DFT results

Crystal & Space group & Case & Method & Remark & Result & measured \\
\hline
Ag (metallic silver) & - & (0001)-cut slab, about 7 Å thick, with copper in place of the outermost silver & DFT-LDA & - & computed band gap Eg 0.00 eV & - \\
CoI₂Pd₅ & I4/mmm & 2D sheet, N = 2 layers & rVV10 & - & density of states within about 0.2 eV of the Fermi energy 1.133 states/eV per atom; degree of spin polarisation around EF -44.93 %; maximum site-projected spin moment 2.322 Bohr magnetons & - \\
ordered Sn₀.₅Ge₀.₅O₂ & P2₁/c & (010) facet, t_film = 7.0 Å & rigid-ion Morse (force field) & - & surface formation energy 2.08 J/m² & - \\
Bi₂CoO₆Sn & R3 & - & DFT (PBE) & - & maximum site-projected spin moment 2.678 Bohr magnetons & - \\
HfPd₆Th & P6₃/mmc & - & rSCAN & - & density of states within about 0.4 eV of the Fermi energy 0.220 states/eV per atom & - \\
I₂LaO₂Y & Imma & - & HSE03 & doubtful: it includes the strain energy of another functional's geometry & excess enthalpy over a mechanical mixture of P4/nmm LaOI and P4/nmm YOI 9.791 meV/atom & - \\
alpha-MnTe & P63/mmc & - & DFT (r2SCAN) & - & density of states within about 0.4 eV of the Fermi energy 0.037 states/eV per atom; maximum site-projected spin moment 4.317 Bohr magnetons & ordered moment = 4.8 μB (hexagonal NiAs type, for Mn, neutron diffraction) \\
Re2SiGe & P21 & (100) surface, 9.6 Å film & DFT (PBEsol) & - & density of states within about 0.2 eV of the Fermi energy 0.686 states/eV per atom & - \\
CuO & P63mc & Ga substituting for Cu, 25% Ga & DFT-LDA & - & lattice parameter along the a axis 3.138 Å; c-axis lattice parameter 5.270 Å; mean distance between the dopant and its 4 nearest neighbours 1.885 Å; relative variation of the volume per atom 5.928 % & - \\
MoNbW & Fmm2 & (010) facet, t_film = 6.8 Å & DFT (PBE) & - & E_vac − EF 4.87 eV & - \\
ordered Sn₀.₃₇₅Si₀.₁₂₅Ge₀.₅ & R3 & - & SevenNet-0 (machine-learned potential) & - & atomic volume 25.5 A^3/atom & - \\
r-BN & R3m & sheet, 2 layers & DFT (r2SCAN) & doubtful & ionisation energy 5.98 eV & - \\
ordered Al₀.₂₅Ga₀.₇₅N & P4̄3m & - & PET-OMat-S (machine-learned potential) & - & atomic volume 11.5 A^3/atom & - \\
2H-TaS2 & P63/mmc & sheet, 1 layer & DFT-LDA & - & E_vac − EF 6.16 eV & TaS2 (P63/mmc): work function = 5.6 eV \\
Au₂InLu & Fm3̄m & - & rVV10 & - & density of states within about 0.4 eV of the Fermi energy 0.376 states/eV per atom & - \\
AlGaInS₆Sc & R3 & tin atom occupying a gallium lattice site (SnGa), 1 out of 4 & hybrid DFT (HSE06) & - & computed maximum gap around the Fermi energy 1.439 eV; computed E_gap (HOMO-LUMO) 0.267 eV; total magnetization of the cell 1 Bohr magnetons; maximum site-projected spin moment 0.245 Bohr magnetons & - \\